Computed values

Task: estimate the r²SCAN result for Sr2MgTeO6 (space group P4/mmm) (P4/mmm order with 67% unlike pairs).
Answer: volume per atom 12.7 Å^3/atom

Q: What does GFN1-xTB (tight binding) give for rutile (titanium dioxide) (+3.6% biaxial strain in the (001) plane, other dimensions held)?
A: The calculated band gap is 1.54 eV.
Measurements on unstrained TiO2 (rutile, P42/mnm) find a band gap of 3.03 eV (bulk).

Task: estimate the PBEsol result for Ta2O5 (tantalum pentoxide) (space group Pmm2) (-1.5% uniaxial strain along [010]).
Answer: lattice constant a 3.834 Å, b 7.200 Å, cell parameter along the c axis 6.228 Å, ρ_calc 8.535 g/cm3, average nearest-neighbor distance ⟨d_NN⟩ 1.933 Å and shortest O–neighbor distance in the first coordination shell 1.926 Å
Measurements on unstrained Ta2O5 (phase not stated) find a density of 8.2 g/cm³ (printed as specific gravity).

Task: estimate the r²SCAN result for O3-sodium chromite (space group R-3m) (remark: not the ground state).
Answer: maximum local spin moment 2.889 Bohr magnetons

Task: estimate the PBEsol result for Sb2GaAs3 (space group Imm2) (on the lattice of In2GaAs3).
Answer: DOS within ~0.2 eV of E_F 0.552 states/eV per atom

Task: estimate the PBEsol result for LuCu2Li intermetallic (space group Fm-3m) (on the lattice of LuCu2In).
Answer: calculated band gap 0.00 eV

Q: What does PBE give for HfTa2Fe intermetallic (space group P4/mmm) (remark: doubtful: it includes the strain energy of another functional's geometry)?
A: The heat of formation is 0.02 eV atom⁻¹.

Q: What does PBE+D3 give for LiCdP (lithium cadmium phosphide) (space group F-43m) (on the lattice of LiZnP)?
A: The CBM effective mass is 0.30 m0.

Q: What does MACE-MPA-0 (machine-learned potential) give for SnBaO2S (space group P4/mmm)?
A: The volume per atom is 18.6 Å^3/atom.

Q: What does PBEsol give for MnPtGa (space group P63/mmc) (+1% uniaxial strain along [1-100], other dimensions held)?
A: The average nearest-neighbor distance ⟨d_NN⟩ is 2.549 Å, the shortest Mn–neighbor distance in the first coordination shell is 2.667 Å and the longest Mn bond length in the first coordination shell is 2.847 Å.

Task: estimate the GW (G0W0@PBE) result for orthorhombic silicon disulfide.
Answer: calculated min. direct gap 4.859 eV

Task: estimate the PET-MAD-S 1.6 (machine-learned potential) result for K5NaSe3 (potassium sodium selenide) (space group P-62m).
Answer: volume per atom 35.5 Å^3/atom

Q: What does PBE give for InCu7O4 (indium copper oxide) (space group R-3m)?
A: The calculated min. direct gap is 0.333 eV.

Task: estimate the PBE+D3(BJ) result for In2SSe2 (space group P-3m1) (remark: without LO-TO splitting).
Answer: highest Γ-point phonon frequency 223 cm-1

Task: estimate the HSE06@PBE result for HfSnO4 (space group P-4m2).
Answer: calculated band gap 3.14 eV

Task: estimate the PBE result for ordered InP0.25As0.5Sb0.25 (space group Amm2) (-0.8% uniaxial strain along [010]).
Answer: lattice constant a 4.414 Å, b 8.784 Å, cell parameter along the c axis 12.53 Å, ρ_calc 5.207 g/cm3, average nearest-neighbor distance ⟨d_NN⟩ 2.652 Å and shortest In–neighbor distance in the first coordination shell 2.612 Å

Task: estimate the RPBE result for PtAu intermetallic (space group Pm-3m).
Answer: heat of formation 0.11 eV atom⁻¹

Task: estimate the PET-OMat-S (machine-learned potential) result for Pd3Cd3Sb2 (palladium cadmium antimonide) (space group Pm).
Answer: K_0 74 GPa

Task: estimate the LDA result for Mn2PtPd intermetallic (space group Pmmm) (remark: doubtful: the run may have ended in a false, metastable or unconverged electronic or spin state).
Answer: DOS within ~0.4 eV of E_F 0.693 states/eV per atom

Task: estimate the PBE result for NbAg3 intermetallic (space group Pm-3m).
Answer: ρ_calc 9.458 g/cm3, average nearest-neighbor distance ⟨d_NN⟩ 2.957 Å, lattice constant a 4.182 Å and ⟨d_NN⟩ (Nb site, 12-fold coordination) 2.957 Å

Task: estimate the PBE result for ordered Ba0.5Ca0.5TiO3 (space group Pm).
Answer: CBM effective mass 0.68 m0

Task: estimate the GLLB-SC result for ZnTe (space group F-43m).
Answer: CBM effective mass 0.10 m0
When it is measured, the electron mass is 0.124 m_e (conduction band edge).

Task: estimate the SevenNet-0 (machine-learned potential) result for FeMn2CSn (space group P4/mmm) (at 2 GPa).
Answer: volume per atom 11.8 Å^3/atom

Q: What does MACE-MPA-0 (machine-learned potential) give for low-cristobalite AlPO4 (space group C2221)?
A: The heat of formation is -2.84 eV atom⁻¹.
As measured, AlPO4 (P3221) has a formation enthalpy of -1734 kJ/mol (298.15 K, HF solution calorimetry of Juza et al.).

Task: estimate the MACE-MPA-0 (machine-learned potential) result for Zn3SSe2 (space group I-4m2).
Answer: volume per atom 22.5 Å^3/atom

Task: estimate the r2SCAN+rVV10 result for Sn2SiGe3 (space group P3m1) (+1.5% biaxial strain in the (0001) plane).
Answer: volume per atom 26.7 Å^3/atom

Q: What does PBEsol give for fluorite-type CuAl2 (space group Fm-3m) (-3% biaxial strain in the (001) plane) (remark: without LO-TO splitting)?
A: The highest Γ-point phonon frequency is 330 cm-1.

Q: What does PBE give for TiNbN2 (space group P4/mmm)?
A: The lattice constant a is 3.069 Å, the cell parameter along the c axis is 4.335 Å, the ρ_calc is 6.863 g/cm3, the average nearest-neighbor distance ⟨d_NN⟩ is 2.167 Å, the shortest Ti–neighbor distance in the first coordination shell is 2.167 Å and the longest Ti bond length in the first coordination shell is 2.170 Å.

Q: What does HSE06@PBE give for ordered W0.5Mo0.5SeTe (space group P-6m2) (-1.2% biaxial strain in the (0001) plane)?
A: The calculated band gap is 1.12 eV.

Task: estimate the rSCAN result for fluorite-type Ga2Pt (space group Fm-3m).
Answer: heat of formation -0.64 eV atom⁻¹

Q: What does HSE06@PBE give for BaS (barium sulfide) (space group P63/mmc)?
A: The calculated min. direct gap is 3.352 eV.
In the lab, BaS (NaCl type, Fm-3m) shows a smallest direct gap of 3.94 eV (single crystal, 2 K, direct gap at X point).

Q: What does PBE give for CsCd4As3 (space group P4/mmm)?
A: The lattice constant a is 4.582 Å, the cell parameter along the c axis is 11.04 Å, the ρ_calc is 5.785 g/cm3 and the average nearest-neighbor distance ⟨d_NN⟩ is 2.912 Å.
As measured, it has a = 4.499, c = 10.787 Å (200 K, diffraction).